Computed values

Q: What does DFT (LDA) give for B2 LiMg (space group Pm-3m)?
A: The electronic density of states near the Fermi level (within about 0.2 eV) is 0.405 states/eV per atom, the average vF is 9.171 10⁵ m/s, the Hill shear modulus is 18.44 GPa, the modulus of elasticity (Hill average) is 45.57 GPa, the C11 is 39.80 GPa and the C12 is 23.14 GPa.

Task: estimate the DFT (PBEsol) result for AgO (space group P42/mmc) (+0.75% biaxial strain in the (001) plane).
Answer: electronic density of states near the Fermi level (within about 0.2 eV) 0.431 states/eV per atom, average vF 3.672 10⁵ m/s, strain energy Es 0.377 meV atom⁻¹ and half-trace of the in-plane stress tensor (compression negative) 0.815 GPa

Q: What does rev-vdW-DF2 give for VPtSe₂Te₂ (space group P3m1)?
A: The electronic density of states near the Fermi level (within about 0.2 eV) is 0.534 states/eV per atom, the spin polarization ratio near the Fermi energy is 69.15 % and the maximum spin magnetic moment on a single atom is 1.547 μ_B.

Q: What does DFT (LDA) give for SrPtZn (space group Ima2)?
A: The electronic density of states near the Fermi level (within about 0.2 eV) is 0.424 states/eV per atom.

Task: estimate the DFT (PBE) result for fcc platinum (at 16 gigapascals).
Answer: electronic density of states near the Fermi level (within about 0.2 eV) 1.701 states/eV per atom and average vF 4.493 10⁵ m/s

Task: estimate the DFT (PBE) result for LiMgPdAu (space group F-43m).
Answer: electronic density of states near the Fermi level (within about 0.2 eV) 0.333 states/eV per atom, average vF 8.371 10⁵ m/s, C11 79.25 GPa, C12 86.28 GPa and C44 43.38 GPa

Q: What does DFT (PBE) give for WPI (space group P-6m2) (at 2 gigapascals)?
A: The electronic density of states near the Fermi level (within about 0.2 eV) is 0.489 states/eV per atom.

Task: estimate the DFT (PBEsol) result for Ni2In-type dicobalt germanide.
Answer: electronic density of states near the Fermi level (within about 0.2 eV) 1.062 states/eV per atom

Q: What does PBE+D3(BJ) give for CuInAsCl (space group R3m) (remark: doubtful)?
A: The electronic density of states near the Fermi level (within about 0.2 eV) is 0.465 states/eV per atom.

Task: estimate the DFT (PBE) result for Sr2TiBiO6 (space group P4/mmm) (on the lattice of Sr2TiNbO6).
Answer: electronic density of states near the Fermi level (within about 0.2 eV) 0.084 states/eV per atom

Task: estimate the DFT (PBEsol) result for CdNdPd (space group P-62m) (remark: doubtful).
Answer: electronic density of states near the Fermi level (within about 0.2 eV) 1.959 states/eV per atom and spin polarization ratio near the Fermi energy 68.25 %

Task: estimate the DFT (PBE) result for CdMnO2 (space group R-3m) (+1.2% biaxial strain in the (0001) plane) (remark: doubtful).
Answer: electronic density of states near the Fermi level (within about 0.2 eV) 0.155 states/eV per atom and spin polarization ratio near the Fermi energy 84.80 %

Task: estimate the DFT (PBEsol) result for Mg₂Al₅ (space group I4/mmm) (ε_[110] = -2.4%, uniaxial).
Answer: electronic density of states near the Fermi level (within about 0.2 eV) 0.392 states/eV per atom, strain energy Es 2.511 meV atom⁻¹ and stress along the uniaxial loading direction (positive for tension) -2.361 GPa

Q: What does DFT (PBE) give for lithium metal (Li) (space group Fm-3m)?
A: The electronic density of states near the Fermi level (within about 0.2 eV) is 0.499 states/eV per atom, the average vF is 7.899 10⁵ m/s, the Drude plasma energy ħω_p averaged over directions is 6.644 eV and the ρ × λ (directional average) is 9.363 10⁻¹⁶ Ω m².
In experiments on Li (Im-3m), the plasma energy is 6.4 eV (by fitting optical data).

Task: estimate the DFT (PBEsol) result for rhombohedral Sb (space group R-3m) (+1.5% biaxial strain in the (11-20) plane) (remark: doubtful: the k-mesh, or the interpolation on it, may be too coarse).
Answer: electronic density of states near the Fermi level (within about 0.2 eV) 0.075 states/eV per atom

Q: What does revTPSS give for CoCd₂TeO₆ (space group Fm-3m)?
A: The electronic density of states near the Fermi level (within about 0.2 eV) is 0.552 states/eV per atom, the spin polarization ratio near the Fermi energy is -92.44 % and the maximum spin magnetic moment on a single atom is 2.609 μ_B.

Q: What does DFT (PBE) give for Fe₂Ni (space group P-3m1) ((0001) biaxial strain, ε∥ = -3.6%, ε⊥ = 0)?
A: The electronic density of states near the Fermi level (within about 0.2 eV) is 1.279 states/eV per atom, the average vF is 2.731 10⁵ m/s, the spin polarization ratio near the Fermi energy is -38.45 %, the maximum spin magnetic moment on a single atom is 2.362 μ_B, the strain energy Es is 47.23 meV atom⁻¹ and the half-trace of the in-plane stress tensor (compression negative) is -19.13 GPa.

Task: estimate the DFT (r2SCAN) result for Ru (space group Im-3m).
Answer: electronic density of states near the Fermi level (within about 0.2 eV) 1.789 states/eV per atom and average vF 4.031 10⁵ m/s

Q: What does DFT (LDA) give for Li₂SeO (space group P6₃mc)?
A: The electronic density of states near the Fermi level (within about 0.2 eV) is 0.229 states/eV per atom.

Q: What does optB88-vdW give for Ta2Nb2Si3Ge (space group Pm)?
A: The electronic density of states near the Fermi level (within about 0.2 eV) is 0.404 states/eV per atom.

Q: What does DFT (PBE) give for Al₃N₂As (space group P3m1)?
A: The electronic density of states near the Fermi level (within about 0.2 eV) is 0.203 states/eV per atom.

Q: What does DFT (PBEsol) give for Ta₂NbP₃ (space group Amm2)?
A: The electronic density of states near the Fermi level (within about 0.2 eV) is 0.165 states/eV per atom.

Task: estimate the DFT (PBEsol) result for PtTl₄ (space group Im-3m) (remark: doubtful).
Answer: electronic density of states near the Fermi level (within about 0.2 eV) 0.623 states/eV per atom

Q: What does revPBE give for MgHfTa₂ (space group Pmm2) (at 8 gigapascals)?
A: The electronic density of states near the Fermi level (within about 0.2 eV) is 0.893 states/eV per atom.

Task: estimate the rev-vdW-DF2 result for 1T-MoS2 (space group P-3m1).
Answer: electronic density of states near the Fermi level (within about 0.2 eV) 0.420 states/eV per atom

Task: estimate the LDA (VWN) result for TiMoS₄ (space group P-6m2) (remark: doubtful).
Answer: electronic density of states near the Fermi level (within about 0.2 eV) 0.231 states/eV per atom

Q: What does DFT (PBE) give for ordered Hf₀.₅Ti₀.₅Se₂ (space group P-4m2) (at 4 gigapascals) (remark: doubtful)?
A: The electronic density of states near the Fermi level (within about 0.2 eV) is 0.105 states/eV per atom.

Task: estimate the PBE+D3(BJ) result for HfTaSe4 (space group P2/m) (+1.2% biaxial strain in the (100) plane).
Answer: electronic density of states near the Fermi level (within about 0.2 eV) 0.358 states/eV per atom, strain energy Es 3.095 meV atom⁻¹ and half-trace of the in-plane stress tensor (compression negative) 1.785 GPa

Task: estimate the optB88-vdW result for TiMoAl₄ (space group Amm2).
Answer: electronic density of states near the Fermi level (within about 0.2 eV) 0.647 states/eV per atom

Task: estimate the DFT (PBE) result for NiPd (space group R-3m).
Answer: electronic density of states near the Fermi level (within about 0.2 eV) 1.629 states/eV per atom, average vF 2.816 10⁵ m/s, spin polarization ratio near the Fermi energy -77.61 %, maximum spin magnetic moment on a single atom 0.803 μ_B, Drude plasma energy ħω_p averaged over directions 6.450 eV and in-plane Drude plasma frequency 6.416 eV

Task: estimate the DFT (r2SCAN) result for NiPt (space group R-3m) (ε_[0001] = +2.4%, uniaxial).
Answer: electronic density of states near the Fermi level (within about 0.2 eV) 0.643 states/eV per atom, average vF 5.489 10⁵ m/s, spin polarization ratio near the Fermi energy -45.85 % and maximum spin magnetic moment on a single atom 0.966 μ_B
In experiments on unstrained Ni0.5Pt0.5 (alloy, Fm-3m), the ordered moment is 0.28 μB (for Ni, magnetic diffuse neutron scattering).

Q: What does DFT (PBEsol) give for TiMoN₂ (space group P-6m2) (ε_[1-100] = +1.2%, uniaxial)?
A: The electronic density of states near the Fermi level (within about 0.2 eV) is 0.612 states/eV per atom and the average vF is 2.609 10⁵ m/s.